Computed values

r2SCAN gives Ba24Pt3ZrTi20O72 [P3m1] a net magnetic moment μ of 0.00 μB/atom.

r²SCANh gives CaZn15Ta8N24 (calcium zinc tantalum nitride) [P1] a net magnetic moment μ of 0.00 μB/atom.

r²SCAN+rVV10 predicts that AgIn3As2Te2 [P-4m2] has a net magnetic moment μ of 0.00 μB/atom.

r²SCAN+rVV10 gives Fe2SiO4 [Pnma] a net magnetic moment μ of 0.00 μB/atom.

r²SCANh gives La24BiIn7O48 (lanthanum bismuth indium oxide) [Cm] a net magnetic moment μ of 0.00 μB/atom.

r2SCAN predicts that Fe3Co3Si2 [R3m] has a net magnetic moment μ of 1.38 μB/atom. As measured, Fe1.5Co1.5Si (alloy, Fm-3m) has a saturation moment per atom of 1.405 μB (1.8 K, SQUID magnetometry).

r2SCAN gives Sc5AsSe4 [R-3m] a net magnetic moment μ of 0.00 μB/atom.

r²SCAN+rVV10 gives Hg2Si2Sb3P [C2] a net magnetic moment μ of 0.00 μB/atom.

r²SCAN+rVV10 predicts that half-Heusler ZrNiPb has a net magnetic moment μ of 0.00 μB/atom.

r2SCAN gives Pt3SnBi2 [Cmcm] a net magnetic moment μ of 0.00 μB/atom.

HSE06 gives Bi16GeO19(SO3)7 [P1] a net magnetic moment μ of 0.00 μB/atom.

r²SCAN+rVV10 gives Ti5Sb3 (titanium antimonide) [P63/mcm] a net magnetic moment μ of 0.21 μB/atom.

r2SCAN gives LiIrAl2 intermetallic [Fm-3m] a net magnetic moment μ of 0.00 μB/atom.

r2SCAN predicts that Li5GeAs3 [C2/c] has a net magnetic moment μ of 0.00 μB/atom.

r2SCAN predicts that FeSc24Se23S24 [P1] has a net magnetic moment μ of 0.00 μB/atom.

r2SCAN gives La2IrGa [Amm2] a net magnetic moment μ of 0.00 μB/atom.